Simulation summary

When SrZn2O3 in Cmc21 is calculated with HSE06, the calculated bandgap energy is 3.33 eV.
When SrZrSiO5 in C2/c is calculated with HSE06, the calculated bandgap energy is 6.13 eV.
We ran r2SCAN on Ti7P4 in C2/m and found that its calculated bandgap energy is 0.00 eV.
We ran an optimally tuned hybrid with spin-orbit coupling on MgSn2O5 in Cmcm and found that its calculated bandgap energy is 4.65 eV.
We ran r²SCAN+rVV10 on Sr5Bi3N in I4/mcm and found that its calculated bandgap energy is 0.76 eV.
When CaCN2 in R-3m (start: r²SCAN) is calculated with GW (G₀W₀@r²SCAN), the calculated bandgap energy is 5.90 eV.
When NaGdS2 in R-3m is calculated with HSE06, the calculated bandgap energy is 3.20 eV. As measured, NaGdS2 (R-3m) has a band gap of 3.76 eV (doped, band edge in photoluminescence excitation).
We ran r2SCAN on Tm3Pt4 in R-3 (remark: 4f levels left out) and found that its calculated bandgap energy is 0.00 eV.
When K16Bi7InCl40 in Cm is calculated with HSEsol, the calculated bandgap energy is 4.26 eV.
When Sc7Ag2Te2 in Imm2 is calculated with HSE06, the calculated bandgap energy is 0.00 eV.
When SrGe7P10 in P1 is calculated with DD-r²SCANH with spin-orbit coupling, the calculated bandgap energy is 1.29 eV.
When Cs2TaNiS4 in C2/c is calculated with HSE06, the calculated bandgap energy is 2.58 eV.
We ran HSE06 on scheelite YNbO4 (spin-paired calculation) and found that its calculated bandgap energy is 5.57 eV. Experimentally, YNbO4 (C2/c) has an optical gap of 4.4 eV (at an unstated temperature, from Tauc plots of transmittance, on a single crystal).
We ran HSE06 on AgCuHgSiSe4 in I-4 and found that its calculated bandgap energy is 0.91 eV.
When Y2CI2 in P-3m1 is calculated with G0W0 with spin-orbit coupling, the calculated bandgap energy is 1.29 eV.
We ran HSE06+D3 on ZnInPS in R3m and found that its calculated bandgap energy is 1.77 eV.
When Ho2CuGe4O12 in P-1 is calculated with HSE06 (remark: 4f levels left out), the calculated bandgap energy is 4.31 eV.
When Zr2PtAl3 in P63/mmc is calculated with r2SCAN, the calculated bandgap energy is 0.00 eV.
When ZrCuSiAs-type LaZnAsO is calculated with an optimally tuned hybrid with spin-orbit coupling, the calculated bandgap energy is 1.30 eV. Experiment gives it a band gap of 1.5 eV (tetragonal ZrCuSiAs-type, quoted from earlier work).
When ZrCl2 in P63/mmc is calculated with HSE06, the calculated bandgap energy is 1.40 eV.
When Tm2O2(CN2) in P-3m1 is calculated with HSE06 (remark: 4f levels left out), the calculated bandgap energy is 5.27 eV.
We ran an optimally tuned hybrid with spin-orbit coupling on BaMg2Sb2 in P-3m1 and found that its calculated bandgap energy is 1.37 eV.
When TlAsO2 in Pbcm is calculated with HSE06, the calculated bandgap energy is 3.46 eV.
When Cd2SiTe4 in I-4 is calculated with G0W0 with spin-orbit coupling, the calculated bandgap energy is 1.85 eV.